Simulation summary

| Compound | Space group | Case | Theory | Remark | Result | observed |
|---|---|---|---|---|---|---|
| ZnCo2O4 | Fd-3m | on the r2SCAN+U structure | G0W0@r2SCAN, plus r2SCAN's shift by spin-orbit coupling | - | calculated least direct gap 2.60 eV | ZnCo2O4 (Fd-3m): band gap = 1.3 eV (film, x-ray photoemission and absorption with optical spectroscopy) |
| BaY2Si2O7F2 | P-1 | Gd on Y's site, site 2i at 0.32 0.19 0.96, in the growth that favours it most | r2SCAN with HSE06 band edges | - | formation energy with Fermi level at valence band top (charge 0) -0.04 eV | - |
| Fm-3m PrN(100) on C2/c Bi2Se3O10(100) | - | - | r2SCAN+rVV10 with HSE06 band edges | 4f levels left out; this method missed its lab check | conduction offset (film less substrate) -0.34 eV | - |
| ScZrTi2P2 | I4mm | - | r2SCAN | - | Curie Weiss temperature -14 K | - |
| Sr$_{2}$CmOsO$_{6}$ | P2$_{1}$/c, No. 14 | - | r2SCAN | - | field gradient Vzz (Os) 1.57 ×10²¹ V/m²; field gradient's asymmetry (Os) 0.48 | - |
| V5W2Fe | I4/mmm | - | r2SCAN with spin–orbit coupling | - | orbital moments (spins along c, Fe) 0.045 μB | - |
| CuSrSF | P4/nmm, No. 129 | - | GW (G0W0@r2SCAN) | - | calculated band gap 3.16 eV | band gap = 3.1 eV |
| Sc4Ir2Cu | R-3m | - | r2SCAN | - | field gradient Vzz (Ir) 2.75 ×10²¹ V/m²; field gradient's asymmetry (Ir) 0.00; quadrupole coupling size (Ir) 54.2 MHz; highest NQR line (Ir) 27.1 MHz | - |